RbZn(SO₄)Cl in P2₁/c, No. 14 / r2SCAN / mean atomic volume 18.3 Å³ per atom; vs experiment: volume = 18.04 Å³/atom (diffraction)
Ti4CN3 in I4/mmm / r2SCAN-L / mean atomic volume 9.7 Å³ per atom
TiVFe6 in P4/mmm / r2SCAN / mean atomic volume 12.2 Å³ per atom
W₅N₆ in P6₃/mcm, No. 193 / HSE06 / mean atomic volume 10.4 Å³ per atom
NbSi in Pnma / r2SCAN / mean atomic volume 15.4 Å³ per atom
Rb₂CuSb in Cmcm, No. 63 / r2SCAN / mean atomic volume 36.3 Å³ per atom
Ta₆MoFe in I4/mmm, No. 139 / revTPSS / mean atomic volume 16.4 Å³ per atom
Li₄Sc₂O₅ in Cmmm, No. 65 / r2SCAN / mean atomic volume 10.2 Å³ per atom
La3ScO6 in R-3 / HSE06 / mean atomic volume 16.4 Å³ per atom
dichromium boride in Fddd, No. 70 / r2SCAN / mean atomic volume 9.4 Å³ per atom; vs experiment: Cr2B (I4/mcm): volume = 9.67 Å³/atom (diffraction)
Ba₄SrO₅ in R-3m, No. 166 / r2SCAN+rVV10 / mean atomic volume 20.2 Å³ per atom
ScTe₂ in Immm, No. 71 / r2SCAN+rVV10 / mean atomic volume 27.0 Å³ per atom